revPBE predicts that orthorhombic FeSO4 (iron(II) sulphate) in Pnma, #62 has a volume of 13 Å³ per atom. In the lab, it shows a volume of 11.81 Å³/atom (293 K, diffraction).
DFT-PBEsol gives diamond cubic Si in Fd-3m a volume of 20 Å³ per atom. Experiment gives it a volume of 20.02 Å³/atom (298 K, diffraction).
DFT-r2SCAN predicts that monoclinic CoP2 (cobalt diphosphide) in P21/c, #14 has a volume of 13 Å³ per atom.
r2SCAN+D4 predicts that half-Heusler TiPtSn in F-43m, #216 has a volume of 20 Å³ per atom. Experiment gives it a volume of 19.48 Å³/atom (diffraction).
revPBE+D3 gives rocksalt rubidium hydride a volume of 27 Å³ per atom. As measured, RbH (Fm-3m) has a volume of 27.35 Å³/atom (298 K, diffraction).
BEEF-vdW predicts that Heusler Rh2CuSn has a volume of 15 Å³ per atom. In experiments on Rh2CuSn (Fm-3m), the volume is 14.51 Å³/atom (diffraction).
r2SCANh predicts that monoclinic KAsSe2 in Cc, #9 has a volume of 32 Å³ per atom. Measurements on KAsSe2 (P1) find a volume of 30.79 Å³/atom (diffraction).
BEEF-vdW predicts that m-lanthanum orthovanadate has a volume of 14 Å³ per atom. Measurements on it find a volume of 13.90 Å³/atom (293 K, diffraction).